With GLLB-SC, we obtain for GeSiN₂O in Cc (+2% uniaxial strain along [010], other dimensions held) a harmonic average of the effective mass of holes over crystal directions of 4.474 mₑ.
Calculations on InAlPSb in Pmm2 with GW (G0W0 from PBE) yield a theoretical E_gap of 0.52 eV.
With DFT-PBEsol, we obtain for Co₄GeSi₃ in R3 (+3% biaxial strain in the (10-10) plane, other dimensions held) an energy relative to the unstrained structure of 29.36 meV atom⁻¹ and an avg. in-plane stress (+ = tension) of 13.29 GPa.
Calculations on Mg2Cd2Se3Te in P3m1 with DFT-PBE yield a C13 of 28.40 GPa, a C33 of 68.51 GPa and a C44 of 12.47 GPa.
Calculations on B8N6PAs in Pmm2 (at 4.5 GPa) with GFN1-xTB (tight binding) yield an average volume per atom of 9.2 Å³/atom.
Calculations on ScBi2TiO6 in R3 (-3% biaxial strain in the (0001) plane) with DFT-PBE yield an a of 5.632 Å, a length of lattice vector c of 14.40 Å, a D_calc of 7.642 g/cc, an avg. NN distance rNN of 2.081 Å, a distance from bismuth to the closest atom in its first coordination shell of 2.386 Å and a maximum distance from Bi to its first-shell neighbors of 2.538 Å.
With DFT-PBEsol, we obtain for zinc-blende BP in F-43m an a of 4.520 Å, a D_calc of 3.005 g/cc and an avg. NN distance rNN of 1.957 Å. In experiments on it, a = 4.53 Å (cubic) and the density is 2.9 g/cm³ (cubic, 298 K).
With rVV10, we obtain for AlBN₂ in P6̄m2 (remark: without LO-TO splitting) an ω_max(Γ) of 1204 cm⁻¹.
With DFT-PBEsol, we obtain for LaTiSc₂O₆ in R32 a formation energy of -3.25 eV atom⁻¹.
With DFT-r2SCAN, we obtain for NaNiTi₂O₆ in C222 a magnetic moment of 0.30 μB per atom.
With SevenNet-l3i5 (machine-learned potential), we obtain for Ti₃InO₆ in R3 (remark: without LO-TO splitting) an ω_max(Γ) of 542 cm⁻¹.
With MACE-MPA-0 (machine-learned potential), we obtain for tetragonal K₂SnBr₆ (+1% uniaxial strain along [100]) an energy relative to the unstrained structure of 0.090 meV atom⁻¹ and a uniaxial stress (tension positive) of 0.077 GPa.
Calculations on HfMnPb₂Si₂ in C2/m with optB88-vdW yield a density of states within about 0.2 eV of the Fermi energy of 0.636 states/eV per atom, a near-EF spin polarization of -29.28 % and a largest local spin magnetic moment μ_spin of 3.479 μB.
With DFT-PBE, we obtain for AlCu in P4/mmm a density of states within about 0.2 eV of the Fermi energy of 0.343 states/eV per atom and an average Fermi velocity of 9.426 10⁵ m/s.
With GW (G0W0 from PBE), we obtain for cubic BaTiO₃ (-3% biaxial strain in the (111) plane, other dimensions held) a theoretical E_gap of 3.11 eV. In the lab, unstrained BaTiO3 (Pm-3m) shows a band gap of 3.41 eV (thermal gap from high-temperature equilibrium conductivity (above 600 C), conductivity minimum vs PO2).
With DFT-r2SCAN, we obtain for Pd₇Se₂ in P2₁/c an average volume per atom of 15.9 Å³/atom. When it is measured, the volume is 15.45 Å³/atom (diffraction).